## LiMgSb (P4₂/mmc, tetragonal)
r2SCAN+rVV10 results
bulk modulus: 40 GPa

## CoO₂ (Fd3̄m, cubic)
r2SCAN results
bulk modulus: 114 GPa

## PbO2 (I41/amd)
r2SCAN results
bulk modulus: 112 GPa
experimental value: PbO2 (III): bulk modulus 223 GPa

## MgZnS₂ (I4̄2d, tetragonal)
r2SCAN results
bulk modulus: 68 GPa

## Ca₆Au₂Si₉ (Fmm2, orthorhombic)
r2SCAN results
bulk modulus: 68 GPa

## KHf6N8 (P2/m)
r2SCAN results
bulk modulus: 112 GPa

## CeThO₄ (P4/mmm, tetragonal)
PBEsol results
bulk modulus: 196 GPa

## YCoO₃ (P2₁/m, monoclinic)
r2SCAN+U results
bulk modulus: 175 GPa

## Sc₂CuC (P4/nmm, tetragonal)
r2SCAN results
bulk modulus: 119 GPa

## Sc₄Ti₉C₁₁ (C2/m, monoclinic)
r2SCAN results
bulk modulus: 179 GPa

## tephroite (Mn₂SiO₄)
r2SCAN+U results
bulk modulus: 129 GPa
experimental value: bulk modulus 128.8 GPa (ultrasonic resonance)

## Ba₂₄In₁₅SbP₃₂ (P1, triclinic)
r2SCAN results
bulk modulus: 43 GPa

## Mg3Co2 (P4132)
r2SCAN results
bulk modulus: 74 GPa

## TlO(OH) (P2₁/c, monoclinic)
r2SCAN+rVV10 results
bulk modulus: 112 GPa

## WO₃ (P3̄c1, trigonal)
r2SCAN results
bulk modulus: 133 GPa
experimental value: WO3 (P21/c): bulk modulus 27 GPa

## TiNiAl (Imma, orthorhombic)
r2SCAN results
bulk modulus: 152 GPa

## MoN₂ (P6̄m2, hexagonal)
r2SCAN results
bulk modulus: 349 GPa
experimental value: MoN2 (3-layer polytype, R3m): bulk modulus 77 GPa (powder, 300 K, synchrotron XRD in diamond-anvil cell)

## Mg14SnTe16 (Imm2)
r2SCAN+rVV10 results
bulk modulus: 34 GPa

## LiVO₂(OH)₂ (C2, monoclinic)
r2SCAN+rVV10 results
bulk modulus: 31 GPa

## Ba₂B₂O₅ (P2₁/c, monoclinic)
r2SCAN results
bulk modulus: 66 GPa

## Mg₂Cd₁₅Al₂Si₆O₃₂ (P1̄, triclinic)
r2SCAN results
bulk modulus: 119 GPa

## LuAlO3 (R3c)
r2SCAN results
bulk modulus: 168 GPa

## Na₃TlLa₄Se₈ (R3̄m, rhombohedral)
r2SCAN results
bulk modulus: 36 GPa

## NaTaPd₆ (Pmmn, orthorhombic)
r2SCAN results
bulk modulus: 139 GPa